DFT results

compound  space group  system  theory  computed bandgap [eV]  experiment
K2NaLiTa4O12  Amm2, orthorhombic  -  PBEsol  2.3  -
AgHF2  R-3m, rhombohedral  (11-20) surface plane, slab thickness = 5.5 Å  LDA  1.7  -
InPbTe2  P4/mmm, tetragonal  (110) surface plane, slab thickness = 12.6 Å  PBE  0.0  -
Ge4SSe3  Pmc21  sheet, 2 layers  HSE06@PBE  1.6  GeS0.25Se0.75 (alloy, Pnma): band gap 1.27 eV (nanostructure, diffuse reflectance)
LaSO  Cmce, orthorhombic  (110) surface plane, slab thickness = 8.1 Å  PBE0@PBE  3.7  LaSO (Cmce): optical gap 2.56 eV (the onset of absorption within the sulphur pairs, at an unstated temperature, by diffuse reflectance, on a powder)
Ta2O5  Cmmm, orthorhombic  (010) surface plane, slab thickness = 13.0 Å  PBE  0.9  bulk Ta2O5 (phase not stated): band gap 4.0 eV (approximate)
ordered InAs0.25Sb0.75  P-43m, cubic  -  PBE  0.0  -
NiTe  R-3m  -  LDA (VWN)  0.0  -
ordered Si0.5Ge0.5  Cm, monoclinic  -  PBE0@PBE  1.6  Si0.5Ge0.5 (alloy, amorphous): optical gap 1.45 eV (film, hydrogenated a-Si,Ge:H, about 50 at.% Ge, glow discharge, Tauc plot)
zinc-blende AlP  F-43m  -  HSE06@PBE  2.3  band gap 2.43 eV (zincblende, 300 K, indirect)
ordered Hf0.5Zr0.5S2  C2/m, monoclinic  nanosheet, 1 monolayer  rev-vdW-DF2  1.1  -
B2 ScRu  Pm-3m  (110) surface, 11.2 Å film  PBEsol  0.0  -